{"compound": "Cs3AuSeS", "space_group": "R3c, rhombohedral", "method": "DFT-PBEsol", "ε(0)": 7.4}
{"compound": "cotunnite-type zirconia", "space_group": "Pnma, orthorhombic", "method": "DFT-r2SCAN", "ε(0)": 27.9, "expt.": "ZrO2 (phase not stated): static permittivity 25 (approximate value)"}
{"compound": "Zn3PI3", "space_group": "Pm, monoclinic", "system": "uniaxially strained by -3.6% along [100], zero transverse strain", "method": "DFT-PBEsol", "ε(0)": 9.3}
{"compound": "MgV2O6", "space_group": "C2/m", "method": "DFT-r2SCAN", "remark": "doubtful: a label or description may not fit the structure that was computed", "ε(0)": 11.2}
{"compound": "LiZn2InO4", "space_group": "I-42m, tetragonal", "method": "DFT-r2SCAN", "ε(0)": 8.5}
{"compound": "Na2MgHgF6", "space_group": "R3, rhombohedral", "system": "-0.5% uniaxial strain parallel to [1-100]", "method": "DFT-r2SCAN", "ε(0)": 6.3}
{"compound": "Mg2CdZnSe2S2", "space_group": "Cm, monoclinic", "method": "DFT-PBEsol", "ε(0)": 8.5}
{"compound": "La3YO6", "space_group": "Cm", "method": "DFT-r2SCAN", "ε(0)": 25.1}
{"compound": "HZO (HfZrO4)", "space_group": "P-4m2, tetragonal", "system": "under an applied pressure of 5 GPa", "method": "DFT-PBEsol", "ε(0)": 39.6, "expt.": "Hf0.5Zr0.5O2 (ferroelectric orthorhombic, Pca21): static permittivity 40 (film, 10 nm, C-V measurement)"}
{"compound": "Cs2Bi2O5", "space_group": "P1", "method": "DFT-PBEsol", "ε(0)": 13.5}
{"compound": "Sr2H2BrI", "space_group": "P4mm, tetragonal", "method": "r2SCAN+D3(BJ)", "ε(0)": 8.5}
{"compound": "Ca2SiF8", "space_group": "C2/m", "system": "on the lattice of Sr2SiF8", "method": "DFT-r2SCAN", "ε(0)": 10.7}